Computed values

Na2 Se4 Si1 Zn1 in P-3m1, #164 by PBEsol+D3(BJ) (remark: doubtful) -> electronic DOS in a window of about ±0.2 eV centered on the Fermi energy 0.456 states/eV per atom
BaSrTi2O6 in P4/mmm by DFT-PBEsol -> average volume per atom 12 Å³ per atom
Pb1 S1 Se1 Zn1 in P3m1, #156 by DFT-PBEsol (remark: without LO-TO splitting) -> highest-frequency Γ mode without LO–TO splitting 289 cm^-1
B2 nickel monoaluminide, uniaxial [111] strain of -1% by PET-OMAD-S (machine-learned potential) -> lowest optical phonon frequency at Γ (imaginary shown as negative) 294.9 cm^-1
In2AlGaN4 in P3m1, -0.8% uniaxial strain along [11-20] by DFT-PBEsol -> lattice parameter along the a axis 3.331 Å, unit-cell parameter c 10.97 Å, crystallographic density D_x 6.059 g/cm³, mean nearest-neighbour (NN) spacing 1.970 Å, min. Al–1NN distance 1.866 Å, maximum distance from Al to its first-shell neighbors 1.998 Å
CsCl-type ruthenium monosilicide, uniaxial [110] strain of -1% by DFT-PBE -> average volume per atom 13 Å³ per atom
As2 Ga1 In1 in R-3m, #166 by DFT-r2SCAN (remark: doubtful) -> average band velocity magnitude at E_F 7.606 10⁵ m/s
vacancy-ordered double perovskite cesium zirconium iodide, +0.8% biaxial strain parallel to (001) by PBE0@PBE -> calculated minimum direct band gap 3.684 eV
Ga2 Li1 in P6/mmm, #191 by SevenNet-0 (machine-learned potential) -> bulk modulus K 41 GPa
half-Heusler ZrCoBi, +4.5% biaxial strain parallel to (110) by DFT-r2SCAN -> crystallographic density D_x 9.563 g/cm³, mean nearest-neighbour (NN) spacing 2.658 Å, min. Bi–1NN distance 2.693 Å, maximum distance from Bi to its first-shell neighbors 2.767 Å, strain perpendicular to the (110) plane -3.451 %
Ba2SnPbO6 in Fm-3m, -1.6% biaxial strain in the (110) plane by CHGNet 0.3.0 (machine-learned potential) -> average volume per atom 15 Å³ per atom
B2 Hg1 O6 Sr2 in R-3m, #166, -1% biaxial strain parallel to (0001) by DFT-PBE -> average volume per atom 13 Å³ per atom
yttrium orthoaluminate in R-3, #148 by WC (remark: doubtful) -> electron effective mass m* 2.05 m0
Cr1 Fe1 O3 in R3c, #161, +2% biaxial (0001) strain at constant perpendicular cell length by DFT-PBE (remark: doubtful) -> total energy per atom referenced to zero strain 10.69 meV atom⁻¹
ScGe2SbTe5 in P3m1, +1% uniaxial strain along [11-20] by DFT (LDA) -> calculated minimum direct band gap 0.389 eV
Ge3ZrHf2O9 in P4/mmm by DFT (LDA) -> calculated minimum direct band gap 1.684 eV
MgHgZn6S8 in P3m1 by PBE0@PBE -> calculated minimum direct band gap 2.862 eV
Al3 Ga1 S6 in R-3, #148 by DFT-PBEsol -> directional harmonic mean hole mass ⟨1/m_h*⟩⁻¹ 0.690 m0
Be4 O7 Te1 in F-43m, #216, -1% biaxial strain parallel to (111) by DFT-PBEsol -> directional harmonic mean hole mass ⟨1/m_h*⟩⁻¹ 1.431 m0, total energy per atom referenced to zero strain 2.698 meV atom⁻¹, mean in-plane normal stress in the tension-positive convention -4.432 GPa
4H-silicon carbide in P6_3mc, #186, uniaxial [11-20] strain of +1% by DFT-PBEsol -> average volume per atom 10 Å³ per atom; vs measured: unstrained SiC (R3m): volume = 10.34 Å³/atom (diffraction)
Ti2ZrCN2 in P3m1, -1% uniaxial strain along [1-100] by DFT-r2SCAN -> calculated electronic band gap 0.0 eV
MgHgS2 in P-4m2, on the lattice of CdHgS2 by DFT-r2SCAN -> directional harmonic mean hole mass ⟨1/m_h*⟩⁻¹ 0.406 m0
NaLi3S2 in Fd-3m by DFT (LDA) -> lowest optical phonon frequency at Γ (imaginary shown as negative) -26.53 cm^-1, ⟨ε_∞⟩ 4.156, isotropically averaged refractive index n(λ → ∞) 2.039, birefringence n_∥ − n_⊥ relative to the optic axis 0.000
Bi3 Sr4 in I-43d, #220, shear strain of +3.6% between the [110] and [001] directions by DFT-PBE -> total energy per atom referenced to zero strain 1.399 meV atom⁻¹, τ_shear 0.360 GPa